Simulation summary

## tetragonal ordered ScSe0.8S0.2 (#87), Sc_Se[0] center, 30-atom cell, from the pure elements
SCAN+rVV10 results
remark: doubtful: it includes the strain energy of another functional's geometry
energy of formation: 6.25 eV

## tetragonal Co2CsSe2 (#139)
DFT-LDA results
electronic DOS in a window of about ±0.4 eV centered on the Fermi energy: 0.901 states/eV per atom
degree of spin polarisation around E_F: 20.14 %
largest atomic spin magnetic moment: 0.653 μB
measured: ordered moment 0.52 μB (single crystal, for Co, SQUID-VSM magnetisation)

## trigonal ZrLiSe2(11-20) (#164), 11.0 Å film
DFT-LDA results
remark: doubtful: it includes the strain energy of another functional's geometry
surface energy σ: 0.89 J/m2

## monoclinic ordered MgSn0.5Ge1.5O3 (#8)
r2SCAN meta-GGA results
energy at which optical absorption first reaches 10 per micrometre: 2.772 eV
spectral reflectance at 589 nm: 18.41 %
n at 589 nm: 2.503
k (589 nm): 0.000
n at 193 nm: 1.646
k (193 nm): 1.111

## MgZn2-type Ru2Y(10-10), 4.5 Å film
HSE06 hybrid DFT results
electronic DOS in a window of about ±0.2 eV centered on the Fermi energy: 0.653 states/eV per atom

## PdCo, (10-10)-cut slab, about 9 Å thick ({211} on the underlying cubic axes), with Ir for the outermost Pd
r2SCAN meta-GGA results
electronic DOS in a window of about ±0.2 eV centered on the Fermi energy: 1.032 states/eV per atom
degree of spin polarisation around E_F: -58.71 %
largest atomic spin magnetic moment: 2.093 μB

## monoclinic La4As3Se (#13), v_Se[0] center, 32-atom cell
HISS results
electronic DOS in a window of about ±0.4 eV centered on the Fermi energy: 0.279 states/eV per atom

## orthorhombic CuSr2O3 (#71), Nb_Cu center, 1 in 5
HSE06 hybrid DFT results
electronic DOS in a window of about ±0.4 eV centered on the Fermi energy: 0.111 states/eV per atom

## rhombohedral GeSe (#166), nanosheet, 1 layer
PET-OMAD-S (machine-learned potential) results
remark: doubtful: it includes the strain energy of another functional's geometry
formation energy: -0.11 eV atom⁻¹

## rhombohedral NiB4(11-20) (#166), 8.7 Å film
HSE12s results
computed bandgap energy: 0.00 eV

## monoclinic Pt4La3Ge2(010) (#12), 6.5 Å film
vdW-DF-cx results
vacuum work function: 3.42 eV

## tetragonal PdPtNi2GeTi (#99)
GGA-PBEsol results
average volume per atom: 13.7 Å³ per atom

## Pt2CoRh6, (100)-cut slab, about 11 Å thick (on the ordered crystal's own axes), with Ru for the outermost Rh
GGA-PBEsol results
vacuum work function: 4.81 eV

## orthorhombic W2VSi6(001) (#21), 12.9 Å film
TASK results
vacuum work function: 3.92 eV

## monoclinic Al2InNAs2(010) (#8), 3.7 Å film
MS-PBEl results
remark: doubtful: it includes the strain energy of another functional's geometry
surface energy σ: 0.42 J/m2

## tetragonal CuNiZr4 (#124)
HSE06 hybrid DFT results
electronic DOS in a window of about ±0.4 eV centered on the Fermi energy: 0.858 states/eV per atom

## NaLi2Sc6Nb3N12 (Fmm2)
HSE06 hybrid DFT results
m_h* (harmonic average over directions): 1.102 m_e
energy relative to the composition-weighted average of LiSc2NbN4 and NaSc2NbN4 in their Fmm2 forms: 0.018 meV atom⁻¹

## orthorhombic ordered Hf2.5Ti2.5Ge3 (#38), v_Hf[0] center (next to 5 Ge, 5 Hf and 5 Ti), 32-atom cell
r2SCAN+SOC results
electronic DOS in a window of about ±0.4 eV centered on the Fermi energy: 0.575 states/eV per atom

## tetragonal Ni3Pd2Pt2Fe3 (#99)
r2SCAN meta-GGA results
electronic DOS in a window of about ±0.4 eV centered on the Fermi energy: 0.794 states/eV per atom
degree of spin polarisation around E_F: -58.77 %
largest atomic spin magnetic moment: 3.195 μB

## orthorhombic AlGa5P6 (#25)
GGA-PBEsol results
computed widest gap in the density of states around E_F: 1.456 eV
computed ε(lowest unoccupied) − ε(highest occupied): 1.456 eV

## tetragonal Mn2LuGe2(100) (#139), 5.8 Å film
r2SCAN meta-GGA results
remark: doubtful
surface energy σ: 1.56 J/m2

## rhombohedral ordered ZnS0.25Se0.25Te0.5 (#160), Hg_Zn center (next to 3 S and 1 Te), 1 in 16
DFT-LDA results
computed ε(lowest unoccupied) − ε(highest occupied): 0.167 eV

## tetragonal Co2CsS2 (#139)
MVS results
electronic DOS in a window of about ±0.2 eV centered on the Fermi energy: 0.588 states/eV per atom
degree of spin polarisation around E_F: -99.98 %
largest atomic spin magnetic moment: 2.262 μB

## portlandite CaH2O2, Ca_i[0] center, 70-atom cell
GGA-PBEsol results
remark: doubtful: the moment doesn't fit the electron count, so bands are partly filled on this k-mesh
total magnetization of the cell: 0.896 μB
largest atomic spin magnetic moment: 0.092 μB

## rhombohedral AgPdLaMg(11-20) (#160), 7.0 Å film
r2SCAN+rVV10 results
remark: doubtful: it includes the strain energy of another functional's geometry
surface energy σ: 1.10 J/m2

## RhGe (Pnma)
GGA-PBEsol results
average volume per atom: 14.8 Å³ per atom
measured: volume 15.01 Å³/atom (diffraction)

## Ta2PtSe6, W_Ta center in a sheet, 1 in 6
r2SCAN meta-GGA results
electronic DOS in a window of about ±0.4 eV centered on the Fermi energy: 0.180 states/eV per atom

## Cu3Al (P3m1), (11-20) surface, 6.6 Å film
GGA-PBEsol results
electronic DOS in a window of about ±0.2 eV centered on the Fermi energy: 0.248 states/eV per atom

## rhombohedral ordered GeS0.5Se0.25Te0.25(11-20) (#160), 7.8 Å film
HSEsol results
E_vac − E_VBM: 5.32 eV

## La6CSb2, (111)-cut slab, about 12 Å thick (on the ordered crystal's own axes), with Y for the outermost La
HSE12s results
vacuum work function: 3.52 eV

## tetragonal Ir3VTi4(100) (#139), 10.8 Å film
GGA-PBEsol results
computed bandgap energy: 0.00 eV

## hexagonal ordered TaW0.5Mo0.5P2 (#187), H_i[0] center, 32-atom cell, from the pure elements
r2SCAN meta-GGA results
energy of formation: 0.17 eV